vdW-DF gives cubic MnAu (Pm-3m) (+1% [001] uniaxial strain, lateral dimensions fixed) a magnetic moment of 0.00 μB/atom.
PBE+U gives Sr3BiCoO6 (R-3c) a magnetic moment of 0.00 μB/atom.
PBE predicts that orthorhombic MnPtNi2 (Pmm2) has a magnetic moment of 1.26 μB/atom.
In the lab, CoFe (ordered CsCl type, Pm-3m) shows a saturation moment per atom of 2.5 μB (298 K, atomically ordered, approximate value). PBEsol predicts that orthorhombic CoFe (Cmmm) has a magnetic moment of 2.14 μB/atom.
r2SCAN predicts that orthorhombic Mn2SnS4 (Cmmm) ((001) biaxial strain, ε = -2.4%) has a magnetic moment of 0.00 μB/atom.
HSE06 gives hexagonal perovskite LaBa3Ru2O9 a magnetic moment of 0.33 μB/atom.
r2SCAN predicts that cubic Li2Eu (Fd-3m) has a magnetic moment of 2.67 μB/atom.
PBE+U predicts that orthorhombic LiCuMnF4 (Imma) has a magnetic moment of 0.71 μB/atom.
PW91 gives hexagonal Fe3TlS3 (P63/m) a magnetic moment of 0.86 μB/atom.
PBEsol gives monoclinic Li2Mn2CoO8 (C2/m) ((001) biaxial strain, ε = +1%) (remark: doubtful) a magnetic moment of 0.23 μB/atom.
When Ni (Fm-3m) is measured, the saturation moment per atom is 0.605 μB (absolute saturation). r2SCAN gives cubic Ni (Fm-3m) a magnetic moment of 0.71 μB/atom.
PBE predicts that Fe2CoPdNi4 (C2/m) (-0.75% uniaxial strain along [010]) has a magnetic moment of 1.29 μB/atom.
PBEsol gives orthorhombic Fe2CoPtNi4 (Pmmm) ([100], [010] shear strain component = +1.5%) a magnetic moment of 1.28 μB/atom.
Measurements on unstrained Ni2MnSn (Fm-3m) find a net moment of 1.01 μB/atom. PBEsol gives Heusler Ni2MnSn (+1.6% biaxial strain parallel to (111), zero out-of-plane strain) a magnetic moment of 1.00 μB/atom.
PBE predicts that orthorhombic MnCoNi2 (Pmmm) (under uniaxial strain of +0.75% in the [010] direction) has a magnetic moment of 1.54 μB/atom.
PBEsol gives trigonal CoIr2 (P-3m1) a magnetic moment of 0.52 μB/atom.
PBE gives tetragonal Mn2CuAuIn8 (P422) a magnetic moment of 0.02 μB/atom.
r2SCAN predicts that triclinic CaCo2Si2O8 (P1) has a magnetic moment of 0.61 μB/atom.
PW91 predicts that VCo2Ge (Fm-3m) has a magnetic moment of 0.75 μB/atom.
PBE gives L12 Pd3Mn (Pm-3m) a magnetic moment of 1.15 μB/atom.
PBE gives MgCoO2 (Cm) a magnetic moment of 0.00 μB/atom.
As measured, unstrained MnNi3 (Cu3Au type, Pm-3m) has a saturation moment per atom of 1.1 μB (0 K, ordered). PBE predicts that L12 MnNi3 (Pm-3m) (under uniaxial strain of -2% in the [111] direction) has a magnetic moment of 1.19 μB/atom.
r2SCAN gives monoclinic Li5V2F13 (C2/m) a magnetic moment of 0.10 μB/atom.
LDA (VWN) gives tetragonal FeNi2Ge (P4/mmm) ((001) biaxial strain, ε = +2%) (remark: not the ground state) a magnetic moment of 0.58 μB/atom.